Simulation summary

Cd₅Se₂Te₃ (space group R3m) by HISS => calculated E_g 1.37 eV [observed: CdSe0.4Te0.6 (alloy): band gap 1.32 eV (minimum of gap versus composition)]
Al₂MgTe₄ (space group P4/nbm) by optPBE-vdW => volume per atom 30.8 A^3/atom
MgAg₂SiTe₄ (space group I4̄2m) by LMBJ => calculated lowest direct band-gap energy E_dir 1.212 eV
Ba2CdTe2F2 (space group P-4m2) by PBEsol => ε_s 12.7
SnPS3 (space group R-3), -3% uniaxial strain along [11-20] by LDA (remark: doubtful: the cells may differ in a second way, such as a distortion that only some of them made, so their differences needn't come from the stated change) => volume per atom 22.5 A^3/atom [observed: unstrained SnPS3 (P21/c): volume 22.66 Å³/atom (diffraction)]
NaSbSe₂ (space group R3̄m), +0.75% biaxial strain parallel to (112̄0) by r2SCAN => volume per atom 26.1 A^3/atom
epsilon-tetramanganese nitride by HSE03 => magnetic moment per atom 3.08 Bohr magnetons per atom [observed: saturation moment per atom 0.228 μB (fcc)]
GaZn₂Ru₄Ge (space group P4/mmm) by PBEsol => formation energy from the elements -0.13 eV/atom
Rh6As3P (space group Fmm2) by r2SCAN => formation energy from the elements -0.56 eV/atom
MnMgC₂O₆ (space group R3̄) by HSE06 => frequency of the lowest Γ-point optical mode (negative values denote imaginary frequencies) 178.1 cm-1
Al₄Ga₂N₃As₃ (space group Pmm2) by LDA => mean density of states in a window of roughly ±0.4 eV centred on E_F 0.072 states/eV per atom
Cu₂Mg₂Ba (space group I4/mmm) by HSE12s => volume per atom 24.9 A^3/atom